DFT results

## ZrHfO4 in P-4m2, No. 115, under 3 GPa pressure
r²SCAN results
effective mass of electrons: 0.87 m0

## NiAs2 in C2/c, +3% uniaxial strain along [001]
revPBE results
remark: doubtful: the gap is so narrow that the bands may be crossed or inverted
calculated energy gap: 0.08 eV
experiment: unstrained NiAs2 (β, rammelsbergite, marcasite type, Pnnm): band gap = 0.05 eV (ceramic, approximate thermal gap from 400-500 K data, sintered sample, resistivity versus temperature)

## Ta3SbO10 in Pmm2, No. 25, under uniaxial strain of -1.2% in the [001] direction
optB88-vdW results
calculated energy gap: 1.07 eV

## Ag3CuIn2Sn2 in Pm, No. 6, ε_biax = +1.6% in the (100) plane
GGA-PBE results
remark: doubtful
energy difference ΔE with respect to the unstrained lattice: 1.659 meV per atom

## Cd2Hg2S3Te in P3m1, No. 156
Stillinger-Weber (force field) results
mean atomic volume: 26.9 A^3/atom

## rock-salt BeO
MACE-MPA-0 (machine-learned potential) results
formation enthalpy: -2.39 eV atom⁻¹
experiment: BeO (P63mc): formation enthalpy = -143.1 kcal/mol, or -3.103 eV/atom (298 K)

## AgAl in Fd-3m, No. 227
LDA results
mean atomic volume: 16.2 A^3/atom
experiment: AgAl (R-3m): volume = 17.18 Å³/atom (diffraction)

## Zr4PdPt3Si4 in Pm, No. 6
SevenNet-l3i5 (machine-learned potential) results
remark: without LO-TO splitting
highest optical phonon frequency at Γ: 334 cm-1

## InGa5N6 in Cm, No. 8
LDA results
effective mass of electrons: 0.16 m0

## TaNbAsP in Imm2, No. 44, -3.6% (010) biaxial strain, out-of-plane dimension fixed
r²SCAN results
average nearest-neighbour interatomic distance: 2.495 angstrom
min. Ta–1NN distance: 2.462 angstrom
distance from Ta to its farthest first-shell neighbor: 2.546 angstrom

## ZrHfN2 in P-6m2, No. 187
MACE-MPA-0 (machine-learned potential) results
formation enthalpy: -1.75 eV atom⁻¹

## PdCo2RuGe2 in P-6m2
GGA-PBEsol results
net magnetic moment μ: 0.34 μB/atom

## MgZnSi2N4 in Pc
GGA-PBEsol results
effective mass of electrons: 0.34 m0

## alpha-Bi2Se3, under 3 GPa pressure
PBE+D3(BJ) results
volume change: -5.868 %

## GeSe, sheet
LDA results
electron affinity (EA): 3.60 eV

## Sr2RuSnO6 in I4/m, +4.5% uniaxial strain along [110]
GGA-PBE results
net magnetic moment μ: 0.20 μB/atom

## MnFeNi6 in P4/mmm
GGA-PBEsol results
formation enthalpy: -0.09 eV atom⁻¹

## HfPdSiP in P4/nmm, No. 129
PET-OMAD-S (machine-learned potential) results
mean atomic volume: 15.5 A^3/atom

## In2SnV3O8 in Cc, No. 9
PBE+U results
net magnetic moment μ: 0.00 μB/atom

## InGaPAs in Pm, No. 6
GGA-PBE results
mean atomic volume: 25.0 A^3/atom

## Mn2NiPd in P4/mmm, No. 123
GGA-PBE results
formation enthalpy: -0.15 eV atom⁻¹

## GaAl2N2P in P21, No. 4
PBEsol+D3 results
calculated energy gap: 2.63 eV

## Co2Ni2Al3 in R-3m, No. 166
PET-OMat-S (machine-learned potential) results
remark: without LO-TO splitting
highest optical phonon frequency at Γ: 370 cm-1

## Mg2Sn3S4Se in Imm2, No. 44
r²SCAN+rVV10 results
remark: doubtful: it includes the strain energy of another functional's geometry
formation enthalpy: -0.89 eV atom⁻¹